[HSE06+D3] ZnGaCN3 (Cc): atomic volume = 10.3 Å3/atom
[r²SCAN+rVV10] P2O5 (phosphorus pentoxide) (P21): magnetization M = 0.00 μB/atom
[r²SCAN+rVV10] SrCuAsF7 (Pc): atomic volume = 13.4 Å3/atom
[r2SCAN] MgVCrCuZnSn (Cmcm): atomic volume = 16.6 Å3/atom
[r²SCAN+U fit to orders, Monte Carlo] NdMn3V4O12 (Im-3): Curie temperature from energy mapping = 318 K
[the learned potential PET-MAD, at its own relaxed structure and not DFT's] TaPtSn (F-43m): volume after relaxation with a machine learning potential = 20.28 Å3/atom, MLIP formation energy (MLIP-relaxed structures) = -0.394 eV atom⁻¹, machine-learned force field energy above the hull of competing phases at MLFF-optimised geometries = 115 meV/atom
[r2SCAN] Ag2CuAsS4(213) surface (I-42m) (remark: may be polar): E_surf = 0.34 J m⁻²
[r2SCAN] BaZnPtTe3 (Cmc21): crystal density = 7.16 g/cm^3, decomposition energy (negative if stable) = 85 meV/atom, atomization energy per atom = 3.63 eV atom⁻¹
[r2SCAN] V3GaC (Cmcm): atomic volume = 12.0 Å3/atom
[r2SCAN] Ta4MnC5 (R-3m): ΔHf = -0.49 eV atom⁻¹
[r2SCAN] NaLiCuOF2 (P21/c): calculated E_gap = 0.90 eV
[r2SCAN] Ti2TaVN6 (P-4m2): ΔHf = -1.32 eV atom⁻¹
[r2SCAN] TbFe2SiC (Cmcm) (remark: 4f moments left out): magnetization M = 0.00 μB/atom
[r2SCAN] Mg3Ta2N4 (P-3m1): crystal density = 7.85 g/cm^3, decomposition energy (negative if stable) = 68 meV/atom, atomization energy per atom = 5.61 eV atom⁻¹, DOS at EF = 0.24 per eV per atom
[r²SCAN+rVV10] Cr2Se3 (chromium(III) selenide) (C2/c): ΔHf = -0.82 eV atom⁻¹; vs measured: Cr2Se3 (γ): formation enthalpy = -246.7 kJ/mol, or -0.5114 eV/atom (298.15 K, from Gibbs energy at 453 K and calorimetric entropies, electrochemical cell)
[r²SCAN+U] LiMn2O4 (lithium manganese oxide) (Imma): ΔHf = -2.07 eV atom⁻¹; vs measured: LiMn2O4 (Fd-3m): formation enthalpy = -1381 kJ/mol (298 K)